DD-r2SCANH with spin-orbit coupling run on Ra3Lu4O9 (space group R-3, No. 148) finished: DD-r2SCANH minimum direct gap minus fundamental gap = 0.00 eV
r2SCAN run on YTa2N4 (space group Cmcm, No. 63) finished: crystal density = 10.30 g/cc, energy relative to competing phases = -85 meV atom⁻¹, crystal binding energy relative to isolated atoms = 7.14 eV atom⁻¹, density of states at the Fermi energy = 0.16 per eV per atom
HSE06 run on NiAs-type BaO (space group P63/mmc, No. 194) finished: V/N = 20.4 A^3/atom
r2SCAN+rVV10 run on TlBi2Se4 (space group R-3m) finished: crystal density = 7.89 g/cc, energy relative to competing phases = 65 meV atom⁻¹, crystal binding energy relative to isolated atoms = 2.99 eV atom⁻¹, density of states at the Fermi energy = 0.75 per eV per atom
HSE06 run on HgCdSeS (space group Cc, No. 9) finished: computed bandgap = 0.92 eV
r2SCAN run on Sc4Ni2In5 (space group Pbam) finished: heat of formation = -0.48 eV atom⁻¹
r2SCAN run on AgGa7Si8O28 (space group P1, No. 1) finished: B0 = 126 GPa
r2SCAN run on Zr3Co (space group Cmcm), (001) surface finished: surface formation energy = 1.83 J m⁻²
r2SCAN+U run on Ba24GaV7O40 (space group I-4m2, No. 119) finished: crystal density = 5.77 g/cc, energy relative to competing phases = -3 meV atom⁻¹
r2SCAN run on Fe5Ga (space group Cmmm), interstitial F finished: F–host binding energy for a single guest atom = 0.12 eV, volume change on inserting one F atom = 15.7 Å³, net spin moment change of the simulation cell after inserting one fluorine atom = 1.33 Bohr magnetons
r2SCAN run on Ca6Pt5 (space group Immm, No. 71) finished: crystal density = 8.06 g/cc, energy relative to competing phases = 38 meV atom⁻¹, crystal binding energy relative to isolated atoms = 4.62 eV atom⁻¹, density of states at the Fermi energy = 0.28 per eV per atom
r2SCAN run on Zr2Co2In (space group P4/mbm, No. 127), (111) surface finished: surface formation energy = 1.88 J m⁻²
r2SCAN run on BaDyCuTe3 (space group Cmcm, No. 63) finished: B0 = 39 GPa
r2SCAN+U run on MgMo2O5 (space group Cmcm) finished: total magnetic moment per atom = 0.00 Bohr magnetons per atom
r2SCAN+rVV10 run on HfSnO3 (space group Amm2, No. 38) finished: heat of formation = -2.72 eV atom⁻¹
r2SCAN+rVV10 run on Cs2TeSe2 (space group Cmc21, No. 36) finished: B0 = 16 GPa
r2SCAN run on Ba3Ir(CN)3 (space group P63/m, No. 176) finished: B0 = 55 GPa
r2SCAN run on Sc5Te (space group P4/mmm, No. 123) (remark: the magnetic order is undecided) finished: total magnetic moment per atom = 0.06 Bohr magnetons per atom
r2SCAN run on Zr2C (space group P-3m1, No. 164) finished: maximum local moment m_max = 0.08 Bohr magnetons, saturation magnetization = 0.00 T, magnitude of the spin polarisation P at the Fermi energy = 0.00 %, ferromagnetic stabilization energy relative to the lowest competing magnetic order = -12.6 meV per magnetic atom
RPBE run on bct Fe3B, (110) surface finished: DFT-RPBE adsorption energy E_ads of H = 0.02 eV, DFT-RPBE adsorption energy E_ads of S = -1.50 eV, hydrogen adsorption energy minus sulfur adsorption energy calculated with the RPBE functional = 1.53 eV
r2SCANh run on Li3Ba2TaN4 (space group C2/c, No. 15) finished: V/N = 15.4 A^3/atom
HSE06 run on LaLuCu2W4O16 (space group P1, No. 1) finished: computed smallest direct gap = 2.78 eV, computed band gap with SOC = 2.68 eV, crystal density = 7.60 g/cc, energy relative to competing phases = 47 meV atom⁻¹
r2SCAN run on GdAuIn (space group P-62m, No. 189), (10-11) surface finished: surface formation energy = 1.14 J m⁻²
r2SCAN run on ScFe3Si2 (space group Pmmn, No. 59) finished: V/N = 13.5 A^3/atom
r2SCAN+rVV10 run on InAsTe (space group Pnma, No. 62) finished: V/N = 30.2 A^3/atom
r2SCAN+rVV10 run on Ruddlesden–Popper Ba3Sn2O7 finished: shear modulus μ = 70 GPa, elastic modulus = 178 GPa
HSE06+D3 run on wurtzite-stannite Cu2ZnSiS4 finished: V/N = 17.6 A^3/atom; vs measured: volume = 18.26 Å³/atom (296 K, diffraction)
r2SCAN run on Sr2(O2)F2 (space group C2/m, No. 12) finished: B0 = 53 GPa
r2SCAN+rVV10 run on MnGa15Bi8P8 (space group C2) finished: computed bandgap = 0.00 eV
r2SCAN+rVV10 run on Zr2CuGa3 (space group Cm, No. 8), (20-1) surface finished: surface formation energy = 1.88 J m⁻²
r2SCAN run on Y5Al3C4 (space group P4/mbm) finished: total magnetic moment per atom = 0.00 Bohr magnetons per atom
r2SCAN run on Li3Mg5PbBi3 (space group R3m, No. 160) finished: crystal density = 5.17 g/cc, energy relative to competing phases = 6 meV atom⁻¹, crystal binding energy relative to isolated atoms = 2.36 eV atom⁻¹